Experiment gives GaAlO3 (alloy, R-3c) a band gap of 6.45 eV (film, XPS energy-loss onset). rhombohedral GaAlO3 (R-3) (-0.8% (0001) biaxial strain) was studied in mBJ, where its calculated E_gap equals 5.80 eV.
cubic Tl2SeBr6 (Fm-3m) (lattice parameters set to K2SeBr6 values) was studied in GGA-PBEsol, where its calculated E_gap equals 1.50 eV.
tetragonal PbCaHf2O6 (P4/mmm) was studied in GGA-PBE, where its calculated E_gap equals 3.29 eV.
rhombohedral TiV2Si2C5 (R3m) (lattice parameters set to TiMo2Si2C5 values) was studied in optB86b-vdW, where its calculated E_gap equals 0.00 eV.
Within PBE0+D3(BJ), monoclinic Y3In2Al2GaN8 (Cm) (uniaxially strained by +1.2% along [100]) is found to have a calculated E_gap of 2.97 eV.
monoclinic ordered Sn0.5Si0.5O2 (C2) was studied in PBE0, where its calculated E_gap equals 5.43 eV.
hexagonal tantalum arsenide (P6_3/mmc) was studied in GGA-PBEsol, where its calculated E_gap equals 0.00 eV.
trigonal Ge2SbInTe5 (P3m1) (ordered, space group P3m1, 40% unlike pairs) was studied in rVV10, where its calculated E_gap equals 0.00 eV.
Zr2PtAg (P4/mmm) was studied in GGA-PBEsol, where its calculated E_gap equals 0.00 eV.
Within GFN1-xTB (tight binding), trigonal ordered Ge0.625Si0.375 (P3m1) is found to have a calculated E_gap of 0.23 eV.
Y3ScO6 (P3m1) was studied in HSE06, where its calculated E_gap equals 5.37 eV.
As measured, GaSe (P-6m2) has a band gap of 2.1 eV (layered bulk, photoluminescence). Within PBE0, hexagonal gallium selenide (P-6m2) is found to have a calculated E_gap of 2.31 eV.
In the lab, Nb2GeC (P63/mmc) shows a band gap of 0 eV (a metal, no gap). Within LDA, trigonal niobium germanium carbide (P3m1) is found to have a calculated E_gap of 0.00 eV.
Within PBE0@PBE, a sheet of InGaS2 is found to have a calculated E_gap of 3.57 eV.
monoclinic ordered In0.25Ga0.25Al0.5N (Cm) was studied in HSE06@PBE, where its calculated E_gap equals 2.92 eV.
Within MS2, orthorhombic ordered PbHf0.5Ti0.5O3 (Pmm2) is found to have a calculated E_gap of 2.48 eV.
trigonal Co2Pd (P-3m1) (uniaxially strained by +1.5% along [0001]) was studied in GGA-PBEsol, where its calculated E_gap equals 0.00 eV.
Within GGA-PBE, NaBaTiBiO6 (F-43m) (-2% uniaxial strain along [001]) (remark: doubtful) is found to have a calculated E_gap of 0.73 eV.
trigonal ordered Ta0.5Nb0.5SSe (P3m1) was studied in r2SCAN+D3(BJ), where its calculated E_gap equals 0.00 eV.
As measured, unstrained Sn (α, Fd-3m) has a band gap of 0.0 eV (0 K). α-tin (-1.5% (001) biaxial strain) was studied in PBEsol+SOC, where its calculated E_gap equals 0.00 eV.
Within revPBE+D3(BJ), InAlPAs (P3m1) is found to have a calculated E_gap of 0.86 eV.
Within HSE06@PBE, orthorhombic In2B4N3P3 (Amm2) is found to have a calculated E_gap of 1.26 eV.
monoclinic ordered Hf0.25Ti0.75O2 (P2) (+3% (001) biaxial strain, out-of-plane dimension fixed) was studied in GFN1-xTB (tight binding), where its calculated E_gap equals 1.87 eV.
orthorhombic Sc2AlN3 (Immm) was studied in r²SCAN, where its calculated E_gap equals 0.88 eV.